Computed values

Crystal; Space group; Case; Theory; Result; measured
SnBa₃S₄; R3m; -; a fit to the RPA's screening (on r²SCAN's bands); inverse range of the screening 1.20 Å⁻¹; -
iron pyrite (FeS₂); -; -; DFT-PBEsol; volume 12.6 Å³ per atom; volume = 13.25 Å³/atom (diffraction)
FeNi₂LiO₄; P4/mmm; -; r²SCAN+U; formation energy -1.53 eV per atom; -
AlNaO₂; I4̄2d; -; DFT (r2SCAN); density 2.79 g/cm³; AlNaO2 (orthorhombic, Pna21): density = 2.754 g/cm³
CsCl-type PdLu; Pm3̄m; -; isotropic Eliashberg theory in PBEsol; superconducting temperature by isotropic Eliashberg theory 0.0 K; -
ScAs₂P₃; P2₁/m; -; DFT (r2SCAN); volume 20.0 Å³ per atom; -
NiVSb; P6₃/mmc; spin-paired calculation; DFT (r2SCAN); formation energy -0.07 eV per atom; -
HfAl₃ZnN₅; R3m; -; an independent-particle absorption spectrum (r²SCAN+rVV10, shifted to HSE06's gap); "electronic permittivity by independent particles 5.78; long-wave birefringence by independent particles 0.031; long-wave refractive index by independent particles 2.40; computed height of the onset of absorption above the band gap 0.00 eV"; -
AlFrSi₂O₆; C222₁; -; DFT (r2SCAN); density 3.95 g/cm³; -
YCBr; C2/m; wavelength: 633, thickness: 10; DFT-PBEsol; contrast of the reflectance between polarisations at 633 nm 76 points; -
Sn₂SeBr₂; R3̄m; -; HSE06+D3; volume 30.0 Å³ per atom; -
PtRb₂C₂; P3̄m1; -; r²SCAN+rVV10; "density 5.05 g/cm³; cohesive energy 4.77 eV/atom"; -
Sc2Zr2MoTc7; P3m1; -; DFT (r2SCAN); computed band gap 0.00 eV; -
LiCd2InTe4; I-42m; -; r²SCAN+rVV10, averaged at 300 K; mean hole mass 0.66 mₑ; -
Zr₂NH; P3m1; -; DFT-PBEsol; volume 12.3 Å³ per atom; -
Si₄O₁₃P₂; P1̄; -; DFT (r2SCAN); "electronic permittivity 2.25; lowest optical vibration 73 cm⁻¹; highest vibration at Γ, with the longitudinal shift 1296 cm⁻¹; polar coupling factor 1/ε∞ − 1/ε0 0.243"; -